Task: estimate the PBEsol result for InPS4 (I-4) (+1.5% uniaxial strain along [001]).
Answer: mean atomic volume 23.8 A^3/atom
In the lab, unstrained InPS4 (I-4) shows a volume of 23.87 Å³/atom (diffraction).

Task: estimate the PBEsol result for Sn4S7Te (R3m, rhombohedral).
Answer: mean atomic volume 24.3 A^3/atom

Q: What does MN12-L give for ZrV2N (P4/nmm, tetragonal)?
A: The theoretical band gap Eg is 0.00 eV.

Task: estimate the PET-OMat-S (machine-learned potential) result for CuRh3Al4 (Im-3m, cubic).
Answer: enthalpy of formation -0.85 eV per atom

Q: What does HSE06 give for Sr2HfS4 (I4/mmm, tetragonal) (at the lattice parameters of Ba2HfS4)?
A: The mean nearest-neighbour (NN) spacing is 2.660 angstrom and the mean distance between the strontium site and the 9 closest atoms is 3.377 angstrom.

Q: What does PBEsol+DMFT give for Si2TiS3Se3 (P3m1, trigonal)?
A: The largest paramagnetic-state d-shell local moment at long times is 0.070 μ_B, the maximum equal-time d-shell moment is 1.472 μ_B and the quasiparticle mass enhancement factor m*/mb is 1.085.

Q: What does OFR2 give for Ba2CaTaO6 (C2/m, monoclinic)?
A: The mean density of states in a window of roughly ±0.2 eV centred on EF is 0.973 states/eV per atom.

Q: What does r2SCAN give for AlNbO4 (I-4m2, tetragonal)?
A: The lattice parameter along the a axis is 3.803 angstrom, the c is 9.463 angstrom, the ρ_calc is 4.463 g/cc and the mean nearest-neighbour (NN) spacing is 1.924 angstrom.

Q: What does optPBE-vdW give for InHgBi2As2 (Pm, monoclinic) (at the lattice parameters of CdHgBi2As2)?
A: The theoretical band gap Eg is 0.00 eV.

Task: estimate the r2SCAN result for ScAlN2 (R3m, rhombohedral) (remark: doubtful).
Answer: electron effective mass 1.77 mₑ

Q: What does PBE0 give for MgZrIrAl (F-43m, cubic)?
A: The mean atomic volume is 16.4 A^3/atom.

Q: What does PBEsol give for CaPdO3 (P6322)?
A: The arithmetic mean of the Voigt and Reuss shear moduli is 46.18 GPa, the modulus of elasticity (Hill average) is 120.9 GPa, the c11 is 136.0 GPa, the c12 is 74.30 GPa and the c13 is 68.94 GPa.

Task: estimate the PBEsol result for Rb2LiBi (Cmcm, orthorhombic).
Answer: frequency of the lowest Γ-point optical mode (negative values denote imaginary frequencies) 39.50 cm^-1

Task: estimate the PBEsol result for ZrTiVN3 (P312).
Answer: S-wave velocity of the polycrystalline material 5.051 km/s and Debye temperature from elastic constants 769.7 K

Task: estimate the B1WC result for SrPb5Te6 (C2/m, monoclinic).
Answer: theoretical band gap Eg 1.63 eV

Q: What does PET-OMAD-S (machine-learned potential) give for SrMg2InSn (I4mm, tetragonal)?
A: The K0 is 38 GPa.

Task: estimate the MS-B86bl result for SnZr3CGe3 (P3m1, trigonal).
Answer: mean atomic volume 20.9 A^3/atom

Q: What does LDA give for BaPb2SrO4 (P4/mmm, tetragonal) (remark: doubtful: the cell and its end members may not have kept one structure)?
A: The mixing energy relative to Ba3SrO4 and Pb3SrO4 in the Pm-3m structure is -17.02 meV atom⁻¹.

Q: What does r2SCAN+D3(BJ) give for HgZn4STe4 (R3m, rhombohedral)?
A: The mean atomic volume is 27.5 A^3/atom.

Q: What does PET-MAD-S 1.6 (machine-learned potential) give for Cs2Na2Mg4Sb3As (I4mm, tetragonal)?
A: The mixing energy relative to CsNaMg2Sb2 and CsNaMg2As2 in the P4mm structure is 14.07 meV atom⁻¹.

Q: What does r2SCAN give for SrPbSn2O6 (R3, rhombohedral) (uniaxially strained by -1.6% along [0001])?
A: The frequency of the lowest Γ-point optical mode (negative values denote imaginary frequencies) is 92.43 cm^-1, the mean electronic dielectric constant ε∞ is 4.312, the long-wavelength refractive index n∞ averaged over polarisation directions is 2.076 and the birefringence (ne − no) is -0.023.

Q: What does PBEsol give for NaIF2 (P63/mmc)?
A: The harmonic average of the effective mass of holes over crystal directions is 0.793 mₑ.

Task: estimate the r2SCAN result for Cd6S3Se2Te (P31m, trigonal).
Answer: frequency of the lowest Γ-point optical mode (negative values denote imaginary frequencies) 36.20 cm^-1, direction-averaged lattice contribution to the thermal conductivity at room temperature 5.248 W/m·K, κL perpendicular to c at room temperature 5.216 W/m·K, lattice contribution to the c-axis thermal conductivity at room temperature 5.314 W/m·K and direction-averaged lattice contribution to the thermal conductivity at room temperature with every element isotopically pure 5.335 W/m·K

Task: estimate the GFN1-xTB (tight binding) result for Si3C (Imm2, orthorhombic) (-4.5% (001) biaxial strain).
Answer: mean density of states in a window of roughly ±0.2 eV centred on EF 0.278 states/eV per atom, ΔE vs. the undeformed cell 47.80 meV atom⁻¹ and average in-plane normal stress (+ tensile, − compressive) -10.52 GPa

Q: What does MACE-MPA-0+D3(BJ) (machine-learned potential) give for In3Ga2P2Sb3 (R3m) (on the lattice of In3Al2P2Sb3) (remark: without LO-TO splitting)?
A: The ω_max(Γ) is 332 cm^-1.

Q: What does r2SCAN+SOC give for Cs2HfF6 (P-3m1)?
A: The theoretical smallest valence-to-conduction band gap at the same k-point is 8.224 eV.

Task: estimate the LDA result for SrZnAsI (R-3m, rhombohedral) (remark: doubtful: it includes the strain energy of another functional's geometry).
Answer: enthalpy of formation -1.14 eV per atom

Q: What does LDA give for B19 MoIr (Pmma) (+2% biaxial strain in the (001) plane, other dimensions held)?
A: The theoretical band gap Eg is 0.00 eV.
In the lab, unstrained MoIr (Pmma) shows a band gap of 0 eV (a metal, no gap).

Q: What does r2SCAN give for Ta7Mo (Cmmm, orthorhombic) (-2.4% (010) biaxial strain)?
A: The mean atomic volume is 17.3 A^3/atom.

Task: estimate the PET-MAD-S 1.6 (machine-learned potential) result for LiCuHgSiS4 (I-4).
Answer: mean atomic volume 19.9 A^3/atom

Task: estimate the r2SCAN result for CdCN2 (R-3m, rhombohedral) (strained +3% in shear between [0001] and [11-20]).
Answer: frequency of the lowest Γ-point optical mode (negative values denote imaginary frequencies) 193.6 cm^-1

Q: What does HSE06 give for In3AlAs4 (P-43m, cubic)?
A: The theoretical band gap Eg is 1.03 eV.